With r2SCAN+rVV10, we obtain for CH4N4O2 [Fdd2] a calculated least direct gap of 3.67 eV. Calculations on cubic perovskite CsCaCl3 [Pm-3m] with r2SCAN+rVV10 yield a calculated least direct gap of 6.32 eV. With hybrid DFT (HSE06), we obtain for α-strontium carbodiimide a calculated least direct gap of 5.47 eV and a calculated band gap with spin-orbit coupling of 4.84 eV. With hybrid DFT (HSE06), we obtain for PbLu2S4 [Pnma] a calculated least direct gap of 3.13 eV, a calculated band gap with spin-orbit coupling of 2.53 eV and a calculated least direct gap with spin-orbit coupling of 2.75 eV. Calculations on AgPO3 [P21/c] with hybrid DFT (HSE06) yield a calculated least direct gap of 4.17 eV and a calculated band gap with spin-orbit coupling of 3.78 eV. With hybrid DFT (HSE06), we obtain for CrSbBr6 [C2] a calculated least direct gap of 2.33 eV and a calculated band gap with spin-orbit coupling of 2.20 eV. Calculations on LiGeSe2 [P-1] with hybrid DFT (HSE06) yield a calculated least direct gap of 2.12 eV and a calculated band gap with spin-orbit coupling of 2.05 eV. Measurements on it find a band gap of 2.08 eV (UV-visible-NIR diffuse reflectance). Calculations on BaSe2 [I41/amd] with hybrid DFT (HSE06) yield a calculated least direct gap of 2.10 eV and a calculated band gap with spin-orbit coupling of 1.53 eV.